PBEsol gives a neutral Ga vacancy in Mg3Ga (space group P-6m2) (48-atom cell) an electronic density of states near the Fermi level (within about 0.4 eV) of 0.393 states/eV per atom.
Experiment gives Bi2WO6 (Pca21) a formation enthalpy of -1441 kJ/mol (oxide-melt solution calorimetry). LDA predicts that the bismuth tungsten oxide Bi2WO6 (space group No. 41) (remark: doubtful: it includes the strain energy of another functional's geometry) has a formation energy from the elements of -2.05 eV atom⁻¹.
PBEsol predicts that a neutral missing Mg atom (v_{Mg}) in Mg2YAg intermetallic (space group No. 63) (32 atoms per supercell) has an electronic density of states near the Fermi level (within about 0.4 eV) of 0.661 states/eV per atom.
r2SCAN+SOC predicts that a (100) slab of tungsten molybdenum carbide W3MoC4 (space group No. 44) (7.2 Å thick film) (remark: doubtful: it includes the strain energy of another functional's geometry) has a surface energy γ of 3.89 J m-2.
TM predicts that a Pb-on-In substitution (Pb_{In}) (site 3 of 3) in scandium indium nitride Sc4In3N7 (space group No. 44) (1/6 substitution) (remark: doubtful: it includes the strain energy of another functional's geometry) has an energy of substitution of 2.40 eV.
PBEsol gives Ta substituting for Lu in Lu2Si2O7 (space group C2/m) (1 in 6) a total magnetic moment per cell of 2 μ_B.
LDA predicts that the (110) surface of HfAlC2 (space group P4/mmm) (13.5 Å film) (remark: doubtful: it includes the strain energy of another functional's geometry) has a surface energy γ of 1.57 J m-2.
HSE06 predicts that a (100) slab of Y2NBi (space group No. 129) (9.0 Å thick film) (remark: doubtful: it includes the strain energy of another functional's geometry) has a surface energy γ of 1.05 J m-2.
HSE06 predicts that a neutral vanadium-on-Ir antisite (next to 8 Ir, 2 Rh and 2 V) in VIr6Rh intermetallic (space group No. 123) (32 atoms per supercell) has an electronic density of states near the Fermi level (within about 0.4 eV) of 0.640 states/eV per atom.
r²SCAN predicts that a neutral Ti vacancy in TiNb4C4 (space group I4/m) (36-atom cell, from the pure elements) has a ΔEf of 3.74 eV.
PET-OMat-S (machine-learned potential) gives a Sn-on-Ga substitution (Sn_{Ga}) in magnesium rhodium gallium boride Mg2Rh5GaB2 (space group No. 127) (1/4 substitution) an energy of substitution of 0.67 eV.
PBEsol gives a (101) film of TaCu5 (about 10 Å thick ({301} on the underlying tetragonal axes)) a unit cell dimension a of 2.707 Å, a unit cell dimension b of 10.53 Å, an average nearest-neighbour interatomic distance of 2.487 Å and a z_max − z_min of the atomic positions of 9.319 Å.